{"compound": "Ti2ZrSe5Te", "space_group": "P3m1", "system": "+3% biaxial strain in the (0001) plane", "method": "r²SCAN+rVV10", "cell parameter a [Å]": 3.785, "unit-cell parameter c [Å]": 18.36, "mass per unit volume [g cm⁻³]": 5.173, "mean distance to the closest neighbouring atom [Å]": 2.648, "shortest Se nearest-neighbour distance [Å]": 2.558, "first-shell Se bond distance (max.) [Å]": 2.695}
{"compound": "MnPd5", "space_group": "Amm2", "system": "+1.5% [100] uniaxial strain", "method": "DFT-r2SCAN", "mean density of states in a window of roughly ±0.4 eV centred on EF [states/eV per atom]": 1.191, "strain energy [meV atom⁻¹]": 1.802, "σ_uniaxial (tensile > 0) [GPa]": 2.427}
{"compound": "MoRu4Al3", "space_group": "Cmmm", "system": "Cmmm order with 42% unlike pairs", "method": "DFT (LDA)", "mean density of states in a window of roughly ±0.4 eV centred on EF [states/eV per atom]": 0.413}
{"compound": "Nb7Sn", "space_group": "I4/mmm", "method": "rev-vdW-DF2", "mean density of states in a window of roughly ±0.2 eV centred on EF [states/eV per atom]": 1.184}
{"compound": "alpha-PbO2-type germanium dioxide", "method": "DFT-HSE06", "volume [A^3/atom]": 9.1, "experimental value": "GeO2 (P42/mnm): volume 9.21 Å³/atom (diffraction)"}
{"compound": "Cd2Hf7O16", "space_group": "R-3", "method": "SevenNet-0 (machine-learned potential)", "volume [A^3/atom]": 12.4}
{"compound": "IrSSb", "space_group": "P21/c", "method": "PET-MAD-S 1.6 (machine-learned potential)", "formation energy per atom [eV per atom]": -0.58}
{"compound": "Al2O6SnZn", "space_group": "R3", "system": "R3-type order, 46% pairs of dissimilar atoms", "method": "DFT-HSE06", "calculated electronic band gap [eV]": 4.86}
{"compound": "AsPt5Sc", "space_group": "P4/mmm", "method": "HISS", "mean density of states in a window of roughly ±0.2 eV centred on EF [states/eV per atom]": 0.106}
{"compound": "Cs3Cu2I", "space_group": "P4/mmm", "system": "using the Cs3Au2I cell parameters", "method": "DFT (LDA)", "remark": "doubtful: this method may have relaxed the cell to another structure than the given one", "elastic modulus C44 [GPa]": 5.29}
{"compound": "HfMo2", "space_group": "Fd-3m", "method": "DFT-PBEsol", "cell parameter a [Å]": 7.490, "mass per unit volume [g cm⁻³]": 11.71, "mean distance to the closest neighbouring atom [Å]": 2.800, "experimental value": "a = 7.562 Å (MgCu2 type); HfMo2 (phase not stated): density 11.5 g/cm³ (approximate)"}
{"compound": "Fe5Ni6Pd", "space_group": "Cmmm", "system": "-3% [100] uniaxial strain", "method": "DFT-PBEsol", "calculated electronic band gap [eV]": 0.00}
{"compound": "Br6Tl2W", "space_group": "Fm-3m", "method": "SCAN", "remark": "doubtful: it includes the strain energy of another functional's geometry", "formation energy per atom [eV per atom]": -0.75}
{"compound": "AgInSn2Te4", "space_group": "P2/m", "system": "biaxially strained by +1.5% in the (100) plane", "method": "DFT-HSE06", "mean density of states in a window of roughly ±0.2 eV centred on EF [states/eV per atom]": 0.314}
{"compound": "Al2IrNi3Ti6", "space_group": "P3m1", "method": "AM05", "remark": "doubtful: it includes the strain energy of another functional's geometry", "formation energy per atom [eV per atom]": -0.36}
{"compound": "N8Si5Sn", "space_group": "Pm", "system": "+2.25% [010]/[001] shear strain", "method": "DD-RSH-CAM", "remark": "doubtful: differences from other cells or methods may come from unequal k-meshes, smearings or other settings", "calculated minimum direct band gap [eV]": 5.664}